Calculated properties

[PBE+D3(BJ)] 2H-WSSe (P63mc), sheet, 3 layers (remark: doubtful): electron affinity = 3.30 eV
[r2SCAN] WTiO4 (Cm), Nb on the W site (site 1 of 2), 25% Nb-doped (remark: doubtful: the cell isn't fully relaxed): electronic DOS in a window of about ±0.4 eV centered on the Fermi energy = 0.211 states/eV per atom
[PBEsol] HgSnN2 (R3m), (11-20) surface, 3.6 Å film: mean NN distance = 1.991 Å, film thickness (nucleus to nucleus) = 2.301 Å, smallest interatomic separation = 1.954 Å
[PBEsol] rock-salt PbTe (Fm-3m), neutral Te vacancy, 32-atom cell: mean outward displacement of first-shell atoms from the defect site = -0.122 Å, maximum host-atom displacement = 0.449 Å
[HSE06@PBE] monoclinic InGaO3 (C2/m), (100) surface, 19.4 Å film: ionization potential = 7.96 eV
[vdW-DF-C09] tetragonal perovskite SrHfO3 (remark: doubtful: it includes the strain energy of another functional's geometry): E_f = -3.71 eV/atom [expt.: SrHfO3 (monoclinic): formation enthalpy = -1783.6 kJ/mol, or -3.6972 eV/atom (298 K)]
[PBE] (11-20) GeSiCSn surface (P3m1), film thickness 3.7 Å: electron affinity = 4.14 eV
[EAM (force field)] CoCu2 (P-3m1): G_Hill = 55.79 GPa, modulus of elasticity (Hill average) = 146.9 GPa, c11 = 235.7 GPa, c12 = 97.31 GPa, c13 = 72.17 GPa, c33 = 244.9 GPa
[PBEsol] (11-20) Ca2N surface (R-3m), film thickness 5.3 Å: workfunction = 2.43 eV [expt.: Ca2N (R-3m): work function = 3.5 eV (photoemission)]
[r2SCAN] Ba2PbZr2TiO9 (P3m1) (remark: doubtful: it includes the strain energy of another functional's geometry): E_f = -3.28 eV/atom
[LDA] Li4Cd2SiGeO8 (Pm): atomic volume = 10.9 Å^3/atom
[PBEsol] (11-20) wurtzite AlP surface, film thickness 13.5 Å: mean NN distance = 2.341 Å, film thickness (nucleus to nucleus) = 11.92 Å, smallest interatomic separation = 2.299 Å
[r2SCAN] (100) ordered ZnS0.8Te0.2 surface (I-4m2), film thickness 5.9 Å: mean NN distance = 2.318 Å, film thickness (nucleus to nucleus) = 4.700 Å, smallest interatomic separation = 2.272 Å
[r2SCAN] Nb2AlN3 (C2/m), O on the N site (next to 3 Al and 3 Nb), substitution level 1/18 (remark: doubtful: it includes the strain energy of another functional's geometry): energy of substitution = -1.96 eV
[LDA] ordered In0.375Ga0.625N (P3m1), neutral In-on-Ga antisite (site 5 of 5), supercell size: 48 atoms, reference: pure elements (remark: doubtful: it includes the strain energy of another functional's geometry): formation enthalpy = 0.94 eV
[PET-OMat-S+D3(BJ) (machine-learned potential)] WMo3S6Se2 (P3m1), neutral S vacancy (site 4 of 6), 36-atom cell, from the pure elements: formation enthalpy = 3.44 eV
[PBE] (001) delta′-Ti2N surface (I41/amd), film thickness 11.1 Å: γ_surf = 1.90 J/m2
[PBE] (010) WTa3O8 surface (Cmmm), film thickness 3.5 Å: mean NN distance = 1.977 Å, film thickness (nucleus to nucleus) = 2.607 Å, smallest interatomic separation = 1.905 Å
[PET-MAD-S 1.6 (machine-learned potential)] In3Ga4AlP8 (Pm), neutral In vacancy (site 1 of 3), 32-atom cell, from the pure elements: formation enthalpy = 4.17 eV
[PBEsol] ordered Zr0.5Ti0.5O2 (Pc), neutral O-site vacancy (site 1 of 4), 24 atoms/cell: mean outward displacement of first-shell atoms from the defect site = 0.024 Å, maximum host-atom displacement = 0.115 Å
[HSE06@PBE] monoclinic GaAlO3 (C2/m), (001) surface, 22.2 Å film: computed minimum vertical band gap = 3.758 eV [expt.: GaAlO3 (alloy, R-3c): band gap = 6.45 eV (film, XPS energy-loss onset)]
[PBE] Ag2BrI (R3m), (11-20) surface, 8.9 Å film (remark: doubtful: it includes the strain energy of another functional's geometry): γ_surf = 0.05 J/m2
[PBEsol] (110) B2 NiAl surface (Pm-3m), film thickness 8.2 Å (remark: doubtful: it includes the strain energy of another functional's geometry): γ_surf = 1.84 J/m2
[r2SCAN] TiNiS2 (Imm2), (010) surface, 11.2 Å film (remark: doubtful: it includes the strain energy of another functional's geometry): γ_surf = 0.86 J/m2
[SCAN] SnBiSbTe4 (R3m), free-standing 2D crystal, thickness 1 layer: ionization potential = 5.09 eV
[PBE] (11-20) CdSiN2 surface (R3m), film thickness 6.3 Å: computed VBM–CBM gap = 0.66 eV
[LDA] BeZn2S3 (P3m1): m_e* = 0.21 m_e
[PW91] Cd6ZnHgSe8 (P1) (remark: doubtful: it includes the strain energy of another functional's geometry): ΔH_mix relative to Cd3ZnSe4 (Pc) and Cd3HgSe4 (Pc) = -0.319 meV atom⁻¹
[HSE06] (010) brookite TiO2 surface, film thickness 13.9 Å: ionization potential = 8.90 eV [expt.: TiO2 (phase not stated): ionisation energy = 7.3 eV]
[PBE] TaWS2Se2 (P3m1): electronic DOS in a window of about ±0.4 eV centered on the Fermi energy = 0.349 states/eV per atom
[GW (G0W0 from PBE)] NaGaTe2 (I4/mcm) (remark: doubtful): computed VBM–CBM gap = 0.75 eV
[PBE] (001) FeSb2 surface (Pnnm), film thickness 4.7 Å (remark: doubtful): workfunction = 4.09 eV